Calculated properties

[PBEsol] InV₃C₂ [P6₃/mmc], neutral v(In), supercell of 48 atoms: density of states within about 0.4 eV of the Fermi level = 0.636 states/eV per atom
[mBEEF] Sn₃In₃Au₄Sb₂ [Cm], neutral Sb(Au) (next to 5 In and 3 Sb), 36-site supercell, all Δμ = 0 relative to the elemental phases (remark: doubtful: it includes the strain energy of another functional's geometry): defect formation energy = 1.40 eV
[HSE06] La4As3Se [P2/c], neutral Se vacancy, 32-atom cell: density of states within about 0.4 eV of the Fermi level = 0.296 states/eV per atom
[PET-OMAD-S (machine-learned potential)] Ga₂IrSc [P2₁/m]: lowest optical phonon at the zone centre (negative if imaginary) = 74.45 cm⁻¹
[HISS] ordered Cd₀.₈Hg₀.₂S₀.₆Te₀.₄ [Cm] (remark: doubtful): hole mass (harmonic mean over directions) = 0.303 m_e
[WC] lithium indium diselenide [I4₁/amd], Te(Se), sublattice concentration 1/16 (remark: doubtful: it includes the strain energy of another functional's geometry): substitution energy = 0.75 eV
[r2SCAN+SOC] ScIrGa [Pnma], (001) surface, 15.0 Å film: density of states within about 0.2 eV of the Fermi level = 0.530 states/eV per atom
[PBEsol] ZnCa₄O₅ [I4], (110)-oriented surface, t_film = 10.4 Å: ionization energy = 3.61 eV
[PBEsol] 2H-CuScO₂, S(O), sublattice concentration 1/16: calculated widest gap near the Fermi level = 1.772 eV, calculated gap between filled and empty levels = 1.772 eV; vs measured: undoped CuScO2 (phase not stated): band gap = 3.5 eV
[r2SCAN] Al₃AgY₄ [P4/mmm], (110)-oriented surface, t_film = 12.6 Å: density of states within about 0.2 eV of the Fermi level = 0.642 states/eV per atom
[PBEsol] rock-salt tin selenide: longitudinal speed of sound in a polycrystal = 3.971 km/s, transverse speed of sound in a polycrystal = 2.277 km/s, elastic Debye temperature = 252.9 K; vs measured: SnSe (Pnma): longitudinal speed of sound = 2730 m/s (ultrasonic pulse echo), transverse speed of sound = 1250 m/s (ultrasonic pulse echo), Debye temperature = 189 K (polycrystal, calorimetric, T^3 term of the low-temperature heat capacity)
[r2SCAN+D3(BJ)-ATM] In₂Al₁₉Ga₃Sb₂₄ [P31m], intermediate pair: interaction energy of the pair (negative for attraction) = -0.032 eV
[r2SCAN] Ga₄RhLaSi₂ [P4/mmm]: elastic constant C33 = 148.9 GPa, elastic constant C44 = 54.47 GPa, Poisson's ratio (Hill average) = 0.335, longitudinal speed of sound in a polycrystal = 4.784 km/s, transverse speed of sound in a polycrystal = 2.385 km/s, elastic Debye temperature = 302.4 K
[LDA] MgLa3Bi5 [P63/mcm], Cd substituting for Bi (8-fold site), 1 in 20: density of states within about 0.4 eV of the Fermi level = 0.543 states/eV per atom
[BEEF-vdW] TiPd2In [P63/mmc], (10-10) surface, 11.4 Å film: work function = 4.68 eV
[PET-MAD-S 1.6 (machine-learned potential)] strontium orthostannate [Cmce], Ta(Sr), sublattice concentration 1/8: substitution energy = 2.38 eV
[GAM] ordered PbSn₂Te₀.₅S₀.₅Se₂ [Cmmm] (remark: doubtful: the gap is so narrow that the bands may be crossed or inverted): calculated band gap = 0.14 eV
[r2SCAN] cation-ordered rock-salt lithium orthoniobate, Si(Li), sublattice concentration 1/12: net spin moment of the cell = 1 μB, largest spin moment on one atom = 0.328 μB
[PET-MAD-S 1.6 (machine-learned potential)] Cu₂SiTe₃ [Cm]: bulk modulus = 56 GPa
[r2SCAN] TiGeSe4 [I41/a]: energy of formation = -0.53 eV/atom
[MVS] GaPd₂Y [Pnma]: density of states within about 0.4 eV of the Fermi level = 0.498 states/eV per atom
[r2SCAN+rVV10] ordered Hg₀.₂Zn₀.₈Te [Imm2], (010)-oriented surface, t_film = 10.9 Å: electron affinity = 3.64 eV
[r2SCAN] Mg4Zn4S5Se3 [P3m1], Cu substituting for Zn (site 4 of 4), 1 in 12 (remark: doubtful: the moment doesn't fit the electron count, so bands are partly filled on this k-mesh): net spin moment of the cell = 0.556 μB, largest spin moment on one atom = 0.207 μB
[HSE06] SnAg₂BeSe₄ [I4̄], (100)-oriented surface, t_film = 8.8 Å (remark: doubtful: it includes the strain energy of another functional's geometry): surface energy = 0.61 J/m2
[DD-r2SCANH] molybdenum triiodide [Pmmn], neutral Mo(I) (site 2 of 4), supercell of 32 atoms: calculated widest gap near the Fermi level = 1.714 eV, calculated gap between filled and empty levels = 1.714 eV, net spin moment of the cell = 1 μB, largest spin moment on one atom = 2.346 μB
[PBEsol] MgZn2Ga2O6 [Cm]: hole mass (harmonic mean over directions) = 0.940 m_e
[PBEsol] Al₅In₂GeSb₆ [P1], two widely spaced dopants (remark: doubtful: the reference from which the result counts may be unsound): interaction energy of the pair (negative for attraction) = 0.081 eV
[MS0] PtTa [Pmma], (110)-oriented surface, t_film = 9.5 Å: density of states within about 0.2 eV of the Fermi level = 0.923 states/eV per atom
[HSE12] ThSe₂Cl₂ [C2/m]: calculated band gap = 2.24 eV
[PBEsol] HgZnSeTe [P-4m2], Cu substituting for Zn (next to 4 Te), 1 in 8: calculated gap between filled and empty levels = 0.000 eV
[PBEsol] In₂CuNiPd [P3m1], neutral Pdᵢ, supercell of 30 atoms: density of states within about 0.4 eV of the Fermi level = 0.438 states/eV per atom
[WC] PdAuCu2In4Sn8 [C2/m]: density of states within about 0.4 eV of the Fermi level = 0.452 states/eV per atom